GaInAsSb in R3m, No. 160 was studied in PBEsol+D3(BJ), where its volume equals 27 Å³ per atom. Ba3Zr2SnO9 in P4/mmm, No. 123 was studied in GGA-PBE, where its volume equals 15 Å³ per atom. Within PET-MAD-S 1.6+D3(BJ) (machine-learned potential), ordered Cd0.5Zn0.5O in R3m, No. 160 is found to have a volume of 14 Å³ per atom. cadmium pyroborate (Cd2B2O5) in P-1, No. 2 (under biaxial strain of +1% in the (010) plane) was studied in GGA-PBE, where its volume equals 12 Å³ per atom. Experiment gives unstrained Cd2B2O5 (P-1) a volume of 11.68 Å³/atom (293 K, diffraction). Within SevenNet-l3i5 (machine-learned potential), chromium mononitride (CrN) in I4/mmm, No. 139 (-1% [001] uniaxial strain) is found to have a volume of 9 Å³ per atom. In experiments on unstrained CrN (Fm-3m), the volume is 8.92 Å³/atom (diffraction). Within PET-OMat-S (machine-learned potential), KGdIr2S6 in P4/mmm is found to have a volume of 20 Å³ per atom. NaMgLaMoO6 in F-43m, No. 216 was studied in PET-OMat-S+D3(BJ) (machine-learned potential), where its volume equals 12 Å³ per atom. KZn4SbO3 in P-6m2, No. 187 was studied in MACE-MPA-0 (machine-learned potential), where its volume equals 19 Å³ per atom. ScGa2Y3N6 in C2/m, No. 12 was studied in DFT-LDA, where its volume equals 12 Å³ per atom. Within PBE+D3, K4CdP2 in R-3m, No. 166 is found to have a volume of 36 Å³ per atom. NbPtS4 in P2/m was studied in DFT-LDA, where its volume equals 18 Å³ per atom. Au4PbSiSb4 in Amm2, No. 38 was studied in MACE-MPA-0 (machine-learned potential), where its volume equals 27 Å³ per atom. Ru2Al9 in P2_1/c, No. 14 (external pressure of 1.5 GPa) was studied in GGA-PBE, where its volume equals 16 Å³ per atom. Within GGA-PBE, In4PAs3 in P3m1 is found to have a volume of 29 Å³ per atom. Ta2Nb2MoRuN6 in P-6, No. 174 was studied in r²SCAN, where its volume equals 11 Å³ per atom. Ta2NbMoP4 in P3m1, No. 156 was studied in PET-OMAD-S (machine-learned potential), where its volume equals 15 Å³ per atom. Sr2HfZrO6 in P4/mmm was studied in GGA-PBEsol, where its volume equals 14 Å³ per atom. ordered In0.5Ga0.5Sb in P3m1, No. 156 was studied in r2SCAN+D4, where its volume equals 32 Å³ per atom. Within Stillinger-Weber (force field), HgZnSSe in R3m, No. 160 (+2% [0001] uniaxial strain) is found to have a volume of 24 Å³ per atom. La3YO6 in Cm (+2% biaxial strain in the (001) plane) was studied in PET-OMat-S (machine-learned potential), where its volume equals 16 Å³ per atom. calcium digermanide (CaGe2) in P-3m1, No. 164 was studied in GGA-PBEsol, where its volume equals 22 Å³ per atom. ordered Ge2.5Si0.5N4 in Pm, No. 6 (under biaxial strain of +1% in the (100) plane) was studied in PET-OMAD-S (machine-learned potential), where its volume equals 12 Å³ per atom. Within rev-vdW-DF2, Ru in Im-3m is found to have a volume of 14 Å³ per atom. Experimentally, Ru (P63/mmc) has a volume of 13.57 Å³/atom (diffraction). Within GGA-PBEsol, FeNi2 in I4/mmm (+2.4% biaxial strain in the (001) plane) is found to have a volume of 11 Å³ per atom.